First-principles data

With DFT-r2SCAN, we obtain for tetragonal SnSi$_{3}$ (P$\bar{4}$m2) (-0.75% biaxial strain in the (001) plane) a calculated smallest direct gap of 0.693 eV.
Calculations on half-Heusler TiNiSn (F-43m) with DFT-PBEsol yield a volume of 17 Å³/atom. Measurements on TiNiSn (F-43m) find a volume of 17.47 Å³/atom (diffraction).
With rSCAN, we obtain for beta-cristobalite silica (I$\bar{4}$2d) a volume of 15 Å³/atom. In experiments on SiO2 (P3221), the volume is 12.58 Å³/atom (298 K, diffraction).
Calculations on tetragonal germania (+4.5% biaxial strain in the (100) plane) with GW (G0W0@PBE) yield a calculated smallest direct gap of 2.577 eV. Experiment gives unstrained GeO2 (rutile, P42/mnm) a band gap of 4.68 eV (10 K, optical absorption).
With r2SCAN+D4, we obtain for rhombohedral zinc silicon nitride (R3m) (-0.75% biaxial strain in the (0001) plane) a volume of 10 Å³/atom.
With DFT-PBE, we obtain for Ti2NbCN2 (I4mm) a formation energy of -1.3 eV/atom.
With DFT-PBEsol, we obtain for cubic tantalum (Im$\bar{3}$m) (+1% biaxial strain in the (001) plane) (remark: doubtful) a resistivity from phonons at 300 K (in the basal plane) of 13.15 μΩ cm and an electron-phonon coupling constant λ of 0.957. In experiments on unstrained Ta (Im-3m), the resistivity is 12.4 μΩ cm (bulk) and the electron–phonon coupling constant is 0.78 (inversion of superconducting tunnelling spectra).
With MS2, we obtain for trigonal CsAu$_{3}$Te$_{2}$ (P$\bar{3}$m1) a calculated band gap of 2.1 eV.
With GW (G0W0@PBE), we obtain for rock-salt strontium sulfide (Fm$\bar{3}$m) (at 6 GPa) a calculated smallest direct gap of 4.091 eV. Experimentally, SrS (NaCl structure, Fm-3m) at ambient pressure has a smallest direct gap of 4.83 eV (2 K, at X).
Calculations on cubic cesium auride (Pm$\bar{3}$m) (-1.2% biaxial strain in the (110) plane) with DFT-PBEsol yield a hole mass (harmonic mean over directions) of 0.129 m_e, a shear modulus (Hill average) of 8.52 GPa, a Young's modulus (Hill average) of 21.82 GPa, an energy relative to the unstrained cell of 1.204 meV/atom and a mean in-plane stress, positive in tension of -0.442 GPa.
With PET-OMAD-S (machine-learned potential), we obtain for tetragonal ZrHfO$_{4}$ (I4$_{1}$/a) a shear modulus (Hill average) of 76.68 GPa, a Young's modulus (Hill average) of 201.7 GPa, an elastic constant C11 of 458.3 GPa, an elastic constant C12 of 120.3 GPa, an elastic constant C13 of 60.74 GPa and an elastic constant C33 of 292.6 GPa.
Calculations on tetragonal VMoC (I$\bar{4}$m2) with DFT-r2SCAN yield a density of states within about 0.2 eV of the Fermi level of 0.702 states/eV per atom, a Drude plasma energy (mean over directions) of 3.771 eV, a Drude plasma energy (in the basal plane) of 4.381 eV, a resistivity times mean free path, ρλ (mean over directions) of 11.35 10⁻¹⁶ Ω m², a resistivity times mean free path, ρλ (in the basal plane) of 8.482 10⁻¹⁶ Ω m² and a resistivity times mean free path, ρλ (along c) of 35.02 10⁻¹⁶ Ω m².
Calculations on NiCuSn (P3m1) with DFT-PBEsol yield a density of 8.724 g/cm³, a mean distance to the nearest neighbour of 2.492 Å, a lattice constant a of 3.053 Å, a lattice constant c of 5.680 Å and a mean distance from the Sn site to its 12 nearest neighbours of 2.858 Å.
Calculations on tetragonal CaCu$_{2}$ (I4/mmm) with DFT-PBEsol yield an elastic constant C13 of 38.98 GPa, an elastic constant C33 of 108.8 GPa, an elastic constant C44 of 29.35 GPa and a Poisson's ratio (Hill average) of 0.310.
Calculations on hexagonal diamond silicon (at 4 GPa) with WC yield a calculated smallest direct gap of 1.132 eV. When Si (diamond, Fd-3m) at ambient pressure is measured, the smallest direct gap is 3.45 eV (single crystal, onset of direct transitions).
With MACE-MPA-0+D3(BJ) (machine-learned potential), we obtain for MgLi2O2 (P-3m1) a volume of 9 Å³/atom.
Calculations on rhombohedral Mg$_{2}$TiSnO$_{6}$ (R3) with DFT-PBEsol (remark: doubtful) yield a hole mass (harmonic mean over directions) of 1.730 m_e.
With DFT-PBE, we obtain for tetragonal titanium hydride (at 5 GPa) a volume of 7 Å³/atom. In the lab, TiH2 (I4/mmm) at ambient pressure shows a volume of 7.25 Å³/atom (diffraction).
Calculations on cubic silver sulphide (Pn$\bar{3}$m) with DFT-PBEsol (remark: without LO-TO splitting) yield a highest zone-center phonon frequency of 380 cm-1.
With DFT-PBE, we obtain for tetragonal WMoGe$_{4}$ (P4/mmm) a density of states within about 0.2 eV of the Fermi level of 0.290 states/eV per atom.
Calculations on tetragonal LiCd$_{2}$P$_{2}$ (I4/mmm) with MACE-MPA-0 (machine-learned potential) yield a lowest optical phonon at the zone centre (negative if imaginary) of -146.3 cm⁻¹.
With DFT-PBEsol, we obtain for bcc vanadium (at 8 GPa) a density of states within about 0.2 eV of the Fermi level of 1.638 states/eV per atom, a mean Fermi velocity of 4.279 10⁵ m/s, a Drude plasma energy (mean over directions) of 8.779 eV and a resistivity times mean free path, ρλ (mean over directions) of 3.245 10⁻¹⁶ Ω m². Experimentally, V (Im-3m) at ambient pressure has a plasma energy of 4.9 eV (295 K, Drude fit).
With DFT-PBEsol, we obtain for 2H-AlAuO2 (P63/mmc) (remark: without LO-TO splitting) a highest zone-center phonon frequency of 774 cm-1.
With PET-OMAD-S (machine-learned potential), we obtain for cubic ScB$_{3}$N$_{4}$ (P$\bar{4}$3m) a formation energy of -0.8 eV/atom.
With DFT-PBEsol, we obtain for rhombohedral ScGaN$_{2}$ (R$\bar{3}$m) (+2% biaxial strain in the (0001) plane, other dimensions held) a mean distance to the nearest neighbour of 2.193 Å, a shortest distance from Sc to its first shell of neighbours of 2.226 Å and a longest distance from Sc to its first shell of neighbours of 2.226 Å.
With AM05, we obtain for tetragonal HfZrBSi (P4/mmm) a density of states within about 0.2 eV of the Fermi level of 0.386 states/eV per atom and a mean Fermi velocity of 6.770 10⁵ m/s.
Calculations on anatase TiO2 (I41/amd) with DFT-PBE yield a volume of 12 Å³/atom. Experiment gives it a volume of 11.17 Å³/atom (diffraction).
With DFT (LDA), we obtain for rhombohedral potassium lanthanum sulfide (R$\bar{3}$m) (+1.5% biaxial strain in the (0001) plane) (remark: without LO-TO splitting) a highest zone-center phonon frequency of 240 cm-1.
Calculations on cubic GeCoSi (F$\bar{4}$3m) with PET-OMat-S (machine-learned potential) (remark: without LO-TO splitting) yield a highest zone-center phonon frequency of 287 cm-1.
With PET-MAD-S 1.6 (machine-learned potential), we obtain for TiMoN2 (Imm2) (-0.8% biaxial strain in the (001) plane) a volume of 10 Å³/atom.
With PW91, we obtain for white tin (tin) a volume of 29 Å³/atom. When it is measured, the volume is 27.05 Å³/atom (diffraction).
With DFT-r2SCAN, we obtain for TiTaAl2 (I4/mmm) a resistivity from phonons at 300 K (in the basal plane) of 15.95 μΩ cm, a resistivity from phonons at 300 K (along c) of 17.34 μΩ cm, an electron-phonon coupling constant λ of 0.369 and an electrons' mean free path at 300 K of 7.931 nm.